PBEsol predicts that face-centered cubic lithium has an a of 4.314 Å, a mass density of 0.574 g/cc, an avg. NN distance r_NN of 3.051 Å and a mean separation ⟨d⟩ between lithium and its 12 closest neighbors of 3.051 Å. In experiments on Li (Fm-3m), a = 4.388 Å (γ, fcc, cold worked, below -201 C) and the density is 0.5445 g/cm³ (ccp, 78 K). r2SCAN predicts that hexagonal ZrMoN2 (P-6m2) has a cell volume per atom of 11.0 A^3/atom. PET-OMAD-S (machine-learned potential) gives zircon-type ScPO4 (I41/amd) (remark: without LO-TO splitting) a maximum zone-center phonon frequency (no LO-TO splitting) of 1053 cm⁻¹. PBEsol predicts that orthorhombic indium(I) iodide (Cmcm) (under an applied pressure of 1 GPa) has a cell volume per atom of 33.2 A^3/atom. When InI (Cmcm) at ambient pressure is measured, the volume is 37.20 Å³/atom (diffraction). AM05 predicts that alpha-gallium nitride (under an applied pressure of 12 GPa) has a calculated direct band gap of 2.391 eV. When GaN (P63mc) at ambient pressure is measured, the band gap is 3.5 eV (bulk). HSE06 gives ZB gallium arsenide (under biaxial strain of -1% in the (001) plane) a calculated VBM–CBM gap of 1.46 eV. In experiments on unstrained GaAs (F-43m), the band gap is 1.42 eV (300 K, bulk). r2SCAN gives B2 ScRu (remark: without LO-TO splitting) a maximum zone-center phonon frequency (no LO-TO splitting) of 213 cm⁻¹. PW91 predicts that NaLi3Br4 (Pm-3m) has a conduction-band effective mass of 0.34 m_e. WC predicts that rock-salt SrSe (Fm-3m) (+0.75% uniaxial strain along [001]) has a harmonic mean of the directional hole effective masses of 0.405 m_e. PBE predicts that Na7LiO4 (P-43m) (remark: doubtful) has a harmonic mean of the directional hole effective masses of 1.401 m_e. r2SCAN predicts that B1 silicon carbide has a density of electronic states g(E) within roughly 0.2 eV on either side of the Fermi level of 0.099 states/eV per atom and a relative energy vs. the sphalerite-type polymorph of 834.3 meV/atom. PBEsol predicts that layered lithium niobite (under biaxial strain of +0.75% in the (0001) plane) has a strain energy of 1.553 meV/atom and an average in-plane stress (tensile positive) of 4.011 GPa. PBEsol gives trigonal SrMg2N2 (P-3m1) (under biaxial strain of +0.8% in the (0001) plane) a harmonic mean of the directional hole effective masses of 0.416 m_e, a Hill shear modulus of 72.57 GPa, an E_Hill of 173.3 GPa, a second-order elastic constant C11 of 186.5 GPa and a second-order elastic constant C12 of 46.02 GPa. LDA gives NaTlO2 (R-3m) (at 4.5 GPa) a conduction-band effective mass of 0.23 m_e. GW (G0W0@LDA) predicts that LiF (Fm-3m) (+2% biaxial strain in the (111) plane) has a calculated VBM–CBM gap of 13.65 eV. Experimentally, unstrained LiF (Fm-3m) has a band gap of 13.7 eV (single crystal, direct). PBEsol predicts that cassiterite (tin dioxide) (relaxed from the Pnnm structure) has a second-order elastic constant C33 of 406.2 GPa, a second-order elastic constant C44 of 89.66 GPa, a ΔE relative to the rutile structure of 0.000 meV/atom and a Poisson's ratio from the Hill-averaged bulk and shear moduli of 0.301. Experiment gives SnO2 (P42/mnm) a C33 of 449.6 GPa (cassiterite (rutile structure), 298 K), a C44 of 103.7 GPa (single crystal) and a Poisson's ratio of 0.291 (polycrystal, 293 K).